First-principles data

HfTi3Zn4 (P4/mmm)
functional: r2SCAN
a: 3.160 Å
cell length c: 12.67 Å

RaSr3S4 (Cmmm, no. 65), substitutional Lu impurity at the Sr site (Lu_Sr) (site 1 of 2), 1 in 12
functional: TPSS
computed widest gap in the density of states around EF: 2.320 eV
computed HOMO-LUMO gap: 0.000 eV

CuGeNO (Pmc21), (010) surface, 13.5 Å film
functional: PBEsol
computed E_gap: 0.61 eV

Ti8AlC4 (I4/m, no. 87), neutral Ti vacancy defect (Vac_Ti) (site 1 of 2), 26-atom cell
functional: r2SCAN
avg. 1NN radial relaxation around the defect (+ outward, − inward): -0.025 Å
largest displacement magnitude among host-lattice atoms: 0.202 Å

rhombohedral LiNbO3 (R3c, no. 161), substitutional Pt impurity at the Nb site (Pt_Nb), 1 in 8
functional: GAM
computed widest gap in the density of states around EF: 1.621 eV
computed HOMO-LUMO gap: 0.000 eV
lab value: undoped LiNbO3 (R3c): band gap 4.09 eV (UV absorption edge)

La3SO3 (R-3), neutral S vacancy, 28-atom cell, from the pure elements
functional: PET-OMat-S+D3(BJ) (machine-learned potential)
defect formation enthalpy ΔHf: 5.11 eV

Zr2AgIn(1 1 0) (P4/mmm, no. 123), 4.4 Å film
functional: HLE17
near-Fermi-level density of states (DOS, window half-width ≈ 0.2 eV): 1.792 states/eV per atom

Sr4Cu4Si3Ge5 (Cm, no. 8)
functional: PET-MAD-S 1.6 (machine-learned potential)
enthalpy of formation: -0.44 eV atom⁻¹